{"formula": "Al8Te2Se3S3", "sg": "P3m1", "xc": "revPBE+D3(BJ)", "volume [Å³ per atom]": 24}
{"formula": "NiCo₂RuSi₈", "sg": "C2/m", "case": "at a pressure of 6 GPa", "xc": "GGA-PBEsol", "volume [Å³ per atom]": 13}
{"formula": "Ti₃ScC₄", "sg": "Cmmm", "case": "-3% isotropic strain within the (010) plane", "xc": "GGA-PBEsol", "volume [Å³ per atom]": 10}
{"formula": "GaAlIn₄Se₃S₃", "sg": "Cm", "xc": "PBE+D3(BJ)", "volume [Å³ per atom]": 23}
{"formula": "ZnMnTe₂", "sg": "R3m", "xc": "LDA", "remark": "not the ground state", "volume [Å³ per atom]": 28}
{"formula": "stannite CdCu₂GeSe₄", "sg": "I4̄2m", "case": "-3.6% isotropic strain within the (001) plane", "xc": "r²SCAN", "volume [Å³ per atom]": 23}
{"formula": "Pt₄GeSi₃", "sg": "Pm", "case": "ε_[010] = -1.5%, uniaxial", "xc": "GGA-PBEsol", "volume [Å³ per atom]": 15}
{"formula": "K₃Cl₂I", "sg": "P6̄m2", "case": "at a pressure of 4 GPa", "xc": "LDA", "volume [Å³ per atom]": 28}
{"formula": "FeCo", "sg": "R3̄m", "case": "ε_[0001] = +0.75%, uniaxial", "xc": "GGA-PBEsol", "volume [Å³ per atom]": 11, "experimental value": "unstrained FeCo (Pm-3m): volume = 11.66 Å³/atom (diffraction)"}
{"formula": "Al₃CuPtIr", "sg": "P4mm", "xc": "MACE-MPA-0 (machine-learned potential)", "volume [Å³ per atom]": 14}
{"formula": "beta-brass (ZnCu)", "xc": "PW91", "volume [Å³ per atom]": 13, "experimental value": "volume = 12.77 Å³/atom (diffraction)"}
{"formula": "BaSrZrSnO6", "sg": "F-43m", "case": "+1.5% uniaxial strain along [001]", "xc": "PET-OMat-S (machine-learned potential)", "volume [Å³ per atom]": 15}